compound  space group  system  method  volume [Å³/atom]  observed
intermetallic FeNi  Pmma  -  MACE-MPA-0 (machine-learned potential)  11.4  FeNi (P4/mmm): volume 11.49 Å³/atom (diffraction)
Ti3FeTe6  R-3  -  DFT-HSE06  23.3  -
intermetallic Fe$_3$Ni  P4/mmm  -  DFT-r2SCAN  11.6  -
intermetallic Zr$_3$NiGa$_2$Al$_3$  P-62m  -  SevenNet-l3i5 (machine-learned potential)  17.2  -
Rh2Au  P-3m1  -  PET-OMat-S (machine-learned potential)  15.4  -
ZnHfO3  R-3c  -  DFT-HSE06  11.7  -
palladium germanide Pd$_2$Ge  P6$_3$/mmc  -  PET-OMat-S (machine-learned potential)  15.3  -
YMn2C2  I4/mmm, no. 139  -  MACE-MPA-0 (machine-learned potential)  11.6  -
ordered Si$_{0.5}$Ge$_{0.5}$C  P3m1  at 2 GPa  SevenNet-l3i5 (machine-learned potential)  11.2  -
silver nickel indium antimonide AgNi$_2$InSb  P3m1  -  vdW-DF-cx  16.9  -
Sc$_2$AsS  R-3m  -  DFT-r2SCAN  19.1  -
intermetallic Nb$_8$Ni  Fmmm  at 4 GPa  PET-OMat-S (machine-learned potential)  17.2  -
Ni2MoS2Se4  P3m1  -  r2SCAN+rVV10  19.1  -
C4H3Cl2NS  P21/c  at 1.5 GPa  rVV10  12.9  C4H3Cl2NS (P21/c) at ambient pressure: volume 15.05 Å³/atom (293 K, diffraction)
V3Pt  Pm-3m  -  DFT (LDA)  13.3  volume 15.04 Å³/atom (diffraction)
lanthanum strontium aluminate  I4mm  -  DFT-r2SCAN  12.7  -